stishovite (SiO2) (space group P42/mnm), (100)-oriented surface, 6.3-Å-thick slab / HSE06@PBE / calculated lowest direct bandgap 6.500 eV [observed: bulk SiO2 (P42/mnm): optical gap = 8.75 eV (single crystal, 290 K, optical absorption threshold)]
rhombohedral Zn2STe (space group R3m) / GGA-PBE / calculated lowest direct bandgap 0.316 eV
(100)-oriented tetragonal Al3PAs2 surface (space group I-4m2), 6.0-Å-thick slab / r²SCAN / calculated lowest direct bandgap 0.801 eV
β-InSe, atomically thin sheet, 3-layer-thick film / HSE06+D3(BJ)-ATM / calculated lowest direct bandgap 1.625 eV [observed: InSe (P63/mmc): band gap = 1.34 eV (as the energy of the lowest free exciton, at 17 K, by optical absorption, on a single crystal)]